Formula & Space group & System & measured & Method & Remark & Result \\
\hline
AlVO$_4$ & F$\bar{4}$3m & +1% biaxial strain in the (001) plane & - & r2SCAN meta-GGA & without LO-TO splitting & top optical phonon 1048 cm-1 \\
AlCo$_3$Ge$_2$ & P6/mmm & on the lattice of SnCo3Ge2 & - & DFT-LDA & - & density of states within about 0.2 eV of the Fermi level 0.724 states/eV per atom; largest spin moment on one atom 0.000 μB; spin polarisation near the Fermi level -14.19 % \\
Mn$_2$FeSi & P4/mmm & on the lattice of Mn2FeZn & - & vdW-DF-cx & - & density of states within about 0.2 eV of the Fermi level 1.064 states/eV per atom; mean Fermi velocity 2.451 10⁵ m/s; spin polarisation near the Fermi level -15.39 %; largest spin moment on one atom 2.075 μB \\
PtCu$_3$ & R$\bar{3}$m & - & - & r2SCAN meta-GGA & - & density 12.61 g/cm³; mean distance to the nearest neighbour 2.541 Å; lattice constant a 2.657 Å; lattice constant c 24.93 Å; mean distance from the Cu site to its 12 nearest neighbours 2.607 Å \\
GeS$_2$ & I4$_1$/amd & - & - & r2SCAN meta-GGA & without LO-TO splitting & top optical phonon 438 cm-1 \\
L10 FePt & - & - & - & PBEsol+DMFT & - & largest lasting moment of a d shell in the paramagnet 2.548 μB; largest instantaneous moment of a d shell 2.792 μB \\
BaO & P42/mnm & - & BaO (Fm-3m): highest zone-centre phonon 146 cm⁻¹ (infrared TO mode) & GGA-PBEsol & without LO-TO splitting & top optical phonon 386 cm-1 \\
TaNbP2 & Pmm2 & - & - & r2SCAN+SOC & - & volume 15.8 Å³/atom \\
CaO$_2$ & C2/c & - & - & r2SCAN meta-GGA & - & mean lattice thermal conductivity at 300 K 11.04 W/(m K); mean lattice thermal conductivity at 300 K with a single isotope of each element 11.17 W/(m K) \\
anatase TiO2 & I41/amd & - & band gap 3.15 eV (anatase) & DFT-LDA & - & theoretical band gap 2.01 eV \\
CuInBr$_4$ & I$\bar{4}$ & - & - & GGA-PBEsol & - & bulk modulus 7 GPa \\
Rb4NaH5 & R-3m & - & - & GGA-PBEsol & - & elastic constant C33 27.08 GPa; elastic constant C44 11.36 GPa; Poisson's ratio (Hill average) 0.266; longitudinal speed of sound in a polycrystal 2.992 km/s; transverse speed of sound in a polycrystal 1.689 km/s; elastic Debye temperature 195.7 K \\